First-principles data

According to r2SCAN+DMFT at 600 K with a fixed double counting, W3Fe3N in Fd-3m (double counting: fixed, kelvin: 600) has a magnetic ions' share of the states at the poorer edge of the gap by DMFT, taken as 0 if there is no gap or a wide band sets it of 0.00 %.

According to r2SCAN, Ge2Se3 in R-3m has a bulk modulus of 28 GPa.

At the RPBE level, Pd5B(11-1) surface in P2_1/c shows a surface energy of 1.16 J/m².

At the r2SCAN level, La2Pd4Al3 in C2/m shows a density of 6.53 g/cm³, an energy above competing phases of 281 meV/atom, a cohesive energy of 4.51 eV/atom and a states at Fermi level of 0.45 per eV per atom.

According to r2SCAN, MnCoAs in Pnma has an energy of formation of -0.30 eV per atom.

According to r2SCAN, Sm2ZnGa3 in Fmmm has a bulk modulus of 73 GPa.

At the HSE06 level, gadolinium scandium oxide (GdScO3) in Pnma shows a calculated least direct gap of 6.18 eV and a calculated band gap with spin-orbit coupling of 6.16 eV.

According to r2SCAN, Er2OsAl3 in P6_3/mmc has a shear modulus of 74 GPa and a Young's modulus of 183 GPa.

According to r2SCAN+rVV10, Hf2VTe2 in I4/mmm has a density of 9.38 g/cm³, an energy above competing phases of 37 meV/atom, a cohesive energy of 5.28 eV/atom and a states at Fermi level of 0.46 per eV per atom.

At the PBEsol level, Pt3Ge2(130) surface in Cmcm shows a surface energy of 1.14 J/m².

According to r2SCAN+rVV10, C6H6ON2S2 in P2_1 has a depth of the self-trapped hole's level of 0.56 eV and a hole self-trapping energy of 0.228 eV.

According to r2SCAN, ordered ZrSn0.25Si1.75 in P-1 has a shear modulus of 87 GPa and a Young's modulus of 211 GPa.

At the r2SCAN level, Sc6Ni2In in Immm shows an elongation of the equilibrium shape of 1.03, a flatness of the equilibrium shape of 1.036, a share of the equilibrium shape on its main form of face of 15 %, a mean surface energy of the equilibrium shape of 1.44 J/m², a formation energy of a 5 nm particle of -0.166 eV per atom and a sphericity of the equilibrium shape of 0.98.

According to r2SCAN+rVV10, NaBaSn in Imm2 has a net moment of 0.00 μB per atom.

At the PBEsol level, alpha-zirconium in P6_3/mmc shows a net moment of 0.00 μB per atom.

According to the study of doping limits (r2SCAN, against HSE06's band edges), La3BiO6 in I213 has a p-type doping limit above the valence-band top of 0.72 eV and a n-type doping limit below the conduction-band bottom of 2.06 eV.

According to r2SCAN, Ti2CBi in P6_3/mmc has a bulk modulus of 123 GPa.

At the r2SCAN+rVV10 level, stannite copper magnesium tin selenide shows a shear modulus of 22 GPa and a Young's modulus of 58 GPa.

At the r2SCAN+rVV10 level, alpha-gallium monotelluride shows a bulk modulus of 24 GPa. Experiment gives GaTe (C2/m) a bulk modulus of 30 GPa (lattice constants under pressure).

At the r2SCAN level, Cu3Al in Pmmn (remark: 41% if the elements aren't told apart) shows a share of the equilibrium shape on its main form of face of 29 %.

At the r2SCAN level, USc2Ni9 in R-3m shows a spin polarisation of the current, negative for the minority spin of -18 %, a lowest plasma frequency of any direction of 2.32 eV, a highest plasma frequency of any direction of 2.37 eV, a resistivity times mean free path of 18.9 10⁻¹⁶ Ω m², a resistivity times mean free path, along the best axis of 18.3 10⁻¹⁶ Ω m² and a resistivity times mean free path, along the worst axis of 20.3 10⁻¹⁶ Ω m².

At the r2SCAN level, HfMoTc in Imma shows a bulk modulus of 222 GPa.

At the r2SCAN level, Y4UPd15 in P4/mmm shows a volume of 17.2 Å³ per atom.

At the HSE06 level, AuInSe2 in Ibam shows a calculated least direct gap of 2.10 eV and a calculated band gap with spin-orbit coupling of 2.00 eV.

According to r2SCAN, Hg3BeTe4 in P-43m has a calculated band gap of 0.47 eV.

At the r2SCAN+U ΔSCF, scaled to measurement level, Ba2GaHP4O14 in P-1 shows an estimated energy of Ce³⁺'s lowest 4f-5d absorption of 4.38 eV.

At the r2SCAN+rVV10 level, GeAs2Se4 in R-3m shows a volume of 22.7 Å³ per atom.

At the HSE06 level, RbHoP2O7 in P2_1/c (remark: 4f levels left out) shows a calculated least direct gap of 7.07 eV.

According to r2SCAN, Ti3GeO8 in C222 has a volume of 11.2 Å³ per atom.

At the RPA, on RPBE's structures level, the (110) surface of HfTiN2 in P4/mmm (sites: 1) shows an adsorption energy of H in the RPA of -0.33 eV.

According to HSE06, PdGe64 in R-3m has a calculated band gap of 0.43 eV.

According to LDA, Ta4MoC4 in I4/m (compare: mixture) has a volume in LDA of 11.50 Å³ per atom and a formation energy in LDA of -0.637 eV per atom.